Computed values

When an atomically thin sheet of SnGeBi4Te8 (+2% in-plane uniaxial strain perpendicular to the shortest lattice vector) is calculated with SCAN (remark: doubtful), the conduction band minimum below the vacuum level is 4.98 eV. When CuAlSn [I4mm] (on the lattice of CuInSn) is calculated with r2SCAN+D3(BJ), the theoretical band-gap energy is 0.00 eV. When fcc Ti is calculated with PBEsol, the density ρ is 4.763 g/cm³, the mean nearest-neighbour distance is 2.868 Å, the lattice constant a is 4.057 Å and the minimum nearest-neighbour distance for Ti is 2.868 Å. In experiments on Ti (P63/mmc), the density is 4.5 g/cm³ (wire). In experiments on Ti (fcc, Fm-3m), a = 4.116 Å (film, nanostructure, nanocrystalline, ECR plasma sputtered on NaCl, X-ray and electron diffraction). We ran LDA on ZnCdO2 [P3m1] ((0001)-plane biaxial strain: -1.5%) (remark: without LO-TO splitting) and found that its maximum zone-center phonon frequency (no LO-TO splitting) is 577 cm⁻¹. When In [Pm-3m] is calculated with PBEsol, the V/N is 27.6 Å³/atom. When In (I4/mmm) is measured, the volume is 26.14 Å³/atom (diffraction). When FeAl3Co4 [Im-3m] is calculated with EAM (force field), the V/N is 12.5 Å³/atom. When an atomically thin sheet of CoCl2 (biaxial in-plane strain ε = +2.4%) is calculated with LDA, the lowest zone-center optical phonon frequency (negative if imaginary) is 153.6 cm⁻¹. We ran LDA on Hf8C5 [R-3m] (-2% biaxial strain in the (0001) plane) and found that its theoretical band-gap energy is 0.00 eV. When Mg2GeSiO6 [R3] (-3.6% biaxial strain in the (0001) plane) is calculated with rigid-ion Morse (force field), the strain energy Es is 41.17 meV/atom and the mean biaxial stress (tension positive) is -20.17 GPa. We ran PBE+D3(BJ) on SnHgSe2 [Cm] (+1% biaxial strain in the (001) plane) and found that its V/N is 26.2 Å³/atom. When Ni2Co3Si10 [C2/m] ((001)-plane biaxial strain: -1.5%) is calculated with PBEsol, the V/N is 12.4 Å³/atom. When TiGeO4 [Cmmm] is calculated with PBE, the formation energy is -2.32 eV per atom. We ran LDA on zeta-Zn13Cr and found that its electronic density of states near the Fermi level (within about 0.4 eV) is 0.327 states/eV per atom. When Sn2Cu3Ni3 [Pm] is calculated with r²SCAN, the electronic density of states near the Fermi level (within about 0.2 eV) is 0.457 states/eV per atom. When an atomically thin sheet of Ga4TeSeS2 is calculated with PBE0@PBE (remark: doubtful), the conduction band minimum below the vacuum level is 3.52 eV. When K2Sb2HfS6 [P-3] is calculated with PBEsol, the formation energy is -1.00 eV per atom. When wurtzite SiGe [P6_3mc] is calculated with PBE, the Voigt–Reuss–Hill shear modulus is 55.76 GPa, the isotropic Young's modulus in the Voigt–Reuss–Hill (VRH) scheme is 133.6 GPa, the E − E(P-6m2) is 1.53 meV/atom, the Poisson's ratio νH in the Hill approximation is 0.198 and the HV (empirical estimate) is 8.420 GPa. When an atomically thin sheet of Ge2PBr (biaxial in-plane strain ε = -2%) is calculated with PBEsol, the theoretical Eg^dir is 1.173 eV. We ran r2SCAN+D3(BJ)-ATM on γ-InSe [R3m] and found that its lowest zone-center optical phonon frequency (negative if imaginary) is 40.40 cm⁻¹. We ran PBEsol on SiC [I-4m2] ((001)-plane biaxial strain: +1%) and found that its V/N is 10.7 Å³/atom. Experimentally, unstrained SiC (R3m) has a volume of 10.35 Å³/atom (diffraction). When orthorhombic perovskite TiBaO3 (under uniaxial strain of +0.75% in the [001] direction) is calculated with HSE06, the theoretical Eg^dir is 3.995 eV. As measured, unstrained TiBaO3 (P4mm) has a smallest direct gap of 3.05 eV (298 K, optical absorption). We ran PET-OMat-S (machine-learned potential) on CoFe [Cmmm] (+3% uniaxial strain along [100]) and found that its strain energy Es is 3.824 meV/atom and its stress along the uniaxial loading direction (positive for tension) is 3.549 GPa. When Sn2InLiO6 [Pmm2] is calculated with WC, the theoretical Eg^dir is 0.976 eV. We ran HSE06@PBE on ZrHfBa2O6 [P4/mmm] (under uniaxial strain of -1% in the [110] direction) and found that its theoretical band-gap energy is 5.12 eV.